NaAgGa2S4 (I-42m) / HSE06 / volume: 22.2 Å³/atom
Mn3Ni2 (P4/mmm) / r2SCAN (remark: doubtful: it relaxed to a cell whose proportions differ from the given one's by over 8%) / density of states within about 0.2 eV of the Fermi level: 0.476 states/eV per atom / spin polarisation near the Fermi level: 4.58 % / largest spin moment on one atom: 3.875 μB / orbital moment of the most magnetic element: 0.015 μB
CdMg$_{2}$Br$_{6}$ (#12) / r2SCAN+D3(BJ) / formation energy: -1.68 eV/atom
InHg$_{7}$ (#225) / r2SCAN / volume: 26.7 Å³/atom
Tl$_{3}$SeO$_{4}$F (#140), uniaxial strain ε = +2.4% along [001] / r2SCAN / mean electron effective mass: 0.50 m_e
ordered Na$_{0.25}$Li$_{0.75}$NbO$_{3}$ (#229) / PBEsol (remark: doubtful) / mean electron effective mass: 0.38 m_e
Nb$_{3}$TiSi$_{2}$Sn$_{2}$ (#187) / PBEsol / density of states within about 0.4 eV of the Fermi level: 0.520 states/eV per atom
Co2B (I4/mcm), at 7.5 GPa / HSE06 / volume: 8.4 Å³/atom; vs measured: Co2B (I4/mcm) at ambient pressure: volume 8.85 Å³/atom (diffraction)
Al4PAsSb2 (Cm), +3% uniaxial strain along [001] / r2SCAN / calculated smallest direct gap: 1.287 eV
NaInBiH (P63mc) / r2SCAN-L / calculated band gap: 0.32 eV
Heusler GaMnCo$_{2}$ (#225), (001) in-plane biaxial strain of +3.6% / PBEsol / density of states within about 0.2 eV of the Fermi level: 0.707 states/eV per atom / mean Fermi velocity: 1.741 10⁵ m/s / spin polarisation near the Fermi level: 60.14 % / largest spin moment on one atom: 2.661 μB / energy relative to the unstrained cell: 20.97 meV/atom / mean in-plane stress, positive in tension: 8.658 GPa; vs measured: unstrained GaMnCo2 (L21, Fm-3m): ordered moment 3 μB (for Mn)
MgGeTeO$_{6}$ (#149), cell parameters taken from CdGeTeO$_{6}$ / PBEsol / bulk modulus: 78 GPa